When Al3Pt2 (space group P-3m1, No. 164) is calculated with r²SCAN, the ρ (I ∥ a) at room temperature is 5.1 μΩ cm and the electrical resistivity along the c axis at room temperature is 9.3 μΩ cm.
When Nd3Pt2 (space group R-3) is calculated with r²SCAN, the ρ (I ∥ a) at room temperature is 210 μΩ cm and the electrical resistivity along the c axis at room temperature is 220 μΩ cm.
We ran r²SCAN on Nb3ZrC4 (space group R-3m, No. 166) and found that its ρ (I ∥ a) at room temperature is 35 μΩ cm and its electrical resistivity along the c axis at room temperature is 35 μΩ cm.
We ran r²SCAN on InIr4MgSc2 (space group P4/mmm, No. 123) and found that its ρ (I ∥ a) at room temperature is 5.6 μΩ cm and its electrical resistivity along the c axis at room temperature is 5.8 μΩ cm.
We ran GGA-PBEsol on NiCrAs (space group P-62m, No. 189) and found that its ρ (I ∥ a) at room temperature is 130 μΩ cm and its electrical resistivity along the c axis at room temperature is 56 μΩ cm.
When ZnBaGe (space group P63/mmc, No. 194) is calculated with r²SCAN, the ρ (I ∥ a) at room temperature is 53 μΩ cm and the electrical resistivity along the c axis at room temperature is 160 μΩ cm.
When YB (space group Cmcm, No. 63) is calculated with r²SCAN, the ρ (I ∥ a) at room temperature is 36 μΩ cm, the ρ (I ∥ b) at room temperature is 28 μΩ cm and the electrical resistivity along the c axis at room temperature is 14 μΩ cm.
When Zn2AuRhBa4 (space group P-6m2, No. 187) is calculated with PBEsol with spin–orbit coupling, the ρ (I ∥ a) at room temperature is 73 μΩ cm and the electrical resistivity along the c axis at room temperature is 92 μΩ cm.
We ran r²SCAN on CdPdCa (space group Pnma, No. 62) and found that its ρ (I ∥ a) at room temperature is 12 μΩ cm, its ρ (I ∥ b) at room temperature is 9.4 μΩ cm and its electrical resistivity along the c axis at room temperature is 11 μΩ cm.
When ZnPt3Ca2 (space group R-3m, No. 166) is calculated with r²SCAN, the ρ (I ∥ a) at room temperature is 18 μΩ cm and the electrical resistivity along the c axis at room temperature is 11 μΩ cm.
When AuPdYSi2 (space group I-4m2, No. 119) is calculated with r²SCAN, the ρ (I ∥ a) at room temperature is 17 μΩ cm and the electrical resistivity along the c axis at room temperature is 8.9 μΩ cm.
We ran r²SCAN on ScSi2 (space group I41/amd, No. 141) and found that its ρ (I ∥ a) at room temperature is 18 μΩ cm and its electrical resistivity along the c axis at room temperature is 76 μΩ cm.
When Pd5Ca (space group P6/mmm, No. 191) is calculated with r²SCAN, the ρ (I ∥ a) at room temperature is 23 μΩ cm and the electrical resistivity along the c axis at room temperature is 17 μΩ cm.
When PdLa (space group Cmcm, No. 63) is calculated with r²SCAN, the ρ (I ∥ a) at room temperature is 24 μΩ cm, the ρ (I ∥ b) at room temperature is 31 μΩ cm and the electrical resistivity along the c axis at room temperature is 18 μΩ cm.
When breithauptite (NiSb) (space group P63/mmc) is calculated with r²SCAN, the ρ (I ∥ a) at room temperature is 7.7 μΩ cm and the electrical resistivity along the c axis at room temperature is 9.9 μΩ cm.
We ran PBEsol with spin–orbit coupling on NiAs-type PtSb (space group P63/mmc) and found that its ρ (I ∥ a) at room temperature is 18 μΩ cm and its electrical resistivity along the c axis at room temperature is 24 μΩ cm.
We ran PBEsol with spin–orbit coupling on Al4AuPt (space group P4/mmm, No. 123) and found that its ρ (I ∥ a) at room temperature is 7.6 μΩ cm and its electrical resistivity along the c axis at room temperature is 8.6 μΩ cm.
When Pt5Ba (space group P6/mmm, No. 191) is calculated with PBEsol with spin–orbit coupling, the ρ (I ∥ a) at room temperature is 30 μΩ cm and the electrical resistivity along the c axis at room temperature is 21 μΩ cm.
We ran r²SCAN on ZnNiSc (space group Cmcm, No. 63) and found that its ρ (I ∥ a) at room temperature is 12 μΩ cm, its ρ (I ∥ b) at room temperature is 23 μΩ cm and its electrical resistivity along the c axis at room temperature is 22 μΩ cm.
When NiSi2P3 (space group Imm2, No. 44) is calculated with r²SCAN, the ρ (I ∥ a) at room temperature is 22 μΩ cm, the ρ (I ∥ b) at room temperature is 44 μΩ cm and the electrical resistivity along the c axis at room temperature is 51 μΩ cm.
We ran r²SCAN on RuB2 (space group Pmmn, No. 59) and found that its ρ (I ∥ a) at room temperature is 28 μΩ cm, its ρ (I ∥ b) at room temperature is 23 μΩ cm and its electrical resistivity along the c axis at room temperature is 39 μΩ cm. Experiment gives it a resistivity of 22.5 μΩ cm (orthorhombic layered, puckered boron honeycomb, 315 K, electrical transport).
When Zn2PdCa2 (space group Immm, No. 71) is calculated with r²SCAN, the ρ (I ∥ a) at room temperature is 16 μΩ cm, the ρ (I ∥ b) at room temperature is 17 μΩ cm and the electrical resistivity along the c axis at room temperature is 31 μΩ cm.
When IrGe (space group Pnma, No. 62) is calculated with PBEsol with spin–orbit coupling, the ρ (I ∥ a) at room temperature is 98 μΩ cm, the ρ (I ∥ b) at room temperature is 25 μΩ cm and the electrical resistivity along the c axis at room temperature is 56 μΩ cm.
When LaPtGe2 (space group Cmcm) is calculated with r²SCAN, the ρ (I ∥ a) at room temperature is 22 μΩ cm, the ρ (I ∥ b) at room temperature is 61 μΩ cm and the electrical resistivity along the c axis at room temperature is 25 μΩ cm.
When β-MoB2 (space group R-3m) is calculated with r²SCAN, the ρ (I ∥ a) at room temperature is 13 μΩ cm and the electrical resistivity along the c axis at room temperature is 6.5 μΩ cm. As measured, MoB2 (hexagonal, P6/mmm) has a resistivity of 45 μΩ cm. As measured, MoB2 (phase not stated) has a resistivity of 45 μΩ cm (293 K).
We ran PBEsol with spin–orbit coupling on NbTe3 (space group Cmcm) and found that its ρ (I ∥ a) at room temperature is 27 μΩ cm, its ρ (I ∥ b) at room temperature is 180 μΩ cm and its electrical resistivity along the c axis at room temperature is 95 μΩ cm.
We ran PBEsol with spin–orbit coupling on TaRu3 (space group I4/mmm) and found that its ρ (I ∥ a) at room temperature is 19 μΩ cm and its electrical resistivity along the c axis at room temperature is 28 μΩ cm.
We ran r²SCAN on SnZn2Hf (space group P4/mmm, No. 123) and found that its ρ (I ∥ a) at room temperature is 11 μΩ cm and its electrical resistivity along the c axis at room temperature is 12 μΩ cm.
We ran r²SCAN on CaC2-type LuC2 (space group I4/mmm, No. 139) and found that its ρ (I ∥ a) at room temperature is 18 μΩ cm and its electrical resistivity along the c axis at room temperature is 9.4 μΩ cm.
When CoFe2 (space group Cmmm, No. 65) is calculated with GGA-PBEsol, the ρ (I ∥ a) at room temperature is 3.3 μΩ cm, the ρ (I ∥ b) at room temperature is 3.4 μΩ cm and the electrical resistivity along the c axis at room temperature is 3.1 μΩ cm.
We ran r²SCAN on Tl2Li5 (space group R-3m, No. 166) and found that its ρ (I ∥ a) at room temperature is 19 μΩ cm and its electrical resistivity along the c axis at room temperature is 21 μΩ cm.
We ran r²SCAN on PtBaSb (space group P-6m2, No. 187) and found that its ρ (I ∥ a) at room temperature is 30 μΩ cm and its electrical resistivity along the c axis at room temperature is 360 μΩ cm.